1. δ-AuSn in P63/mmc, +1% uniaxial strain along [1-100]: MS2 density of states within about 0.2 eV of the Fermi level 0.328 states/eV per atom, mean Fermi velocity 11.32 10⁵ m/s
2. Co5Ge2Si3 in P4/mmm, no. 123, under 6 GPa pressure: PBEsol volume 10.7 Å³ per atom
3. MnCdSe2 in R3m, no. 160: PET-OMat-S (machine-learned potential) (remark: not the ground state; without LO-TO splitting) top optical phonon 203 cm⁻¹
4. TiGeO4 in Pnc2, no. 30, fixed SnGeO4 cell: HSE03 calculated band gap 3.31 eV
5. Pd7Gd2P4 in Pmn2_1, no. 31: PBE+U lattice constant a 4.008 Å, lattice constant b 9.870 Å, lattice constant c 11.07 Å
6. Ag4VO4 in I-4, -0.5% biaxial strain in the (100) plane: PET-OMat-S (machine-learned potential) volume 15.3 Å³ per atom
7. RbBiZr2O6 in P4/mmm: MACE-MPA-0+D3(BJ) (machine-learned potential) volume 14.5 Å³ per atom
8. ZrHfN in Pm, no. 6, +1.5% (001) biaxial strain, out-of-plane dimension fixed: optB88-vdW density of states within about 0.4 eV of the Fermi level 0.516 states/eV per atom
9. wurtzite CdSe in P63mc, -2.4% biaxial strain in the (0001) plane: PBE volume 29.0 Å³ per atom [lab value: unstrained CdSe (P63mc): volume 28.05 Å³/atom (diffraction)]
10. HZO in Pmmn, no. 59, biaxially strained by +1.5% in the (001) plane: r2SCAN lattice constant a 3.635 Å, lattice constant b 3.636 Å, lattice constant c 10.34 Å, density 8.110 g/cm³, mean distance to the nearest neighbour 2.079 Å, shortest distance from O to its first shell of neighbours 2.073 Å
11. Ni3RuTi4Si4 in Pm, no. 6: r2SCAN+rVV10 density of states within about 0.4 eV of the Fermi level 0.646 states/eV per atom
12. NiAl3 in I4/mmm: PBE lattice constant a 3.840 Å, lattice constant c 7.740 Å, density 4.064 g/cm³, mean distance to the nearest neighbour 2.715 Å [lab value: NiAl3 (Pnma): density 4 g/cm³]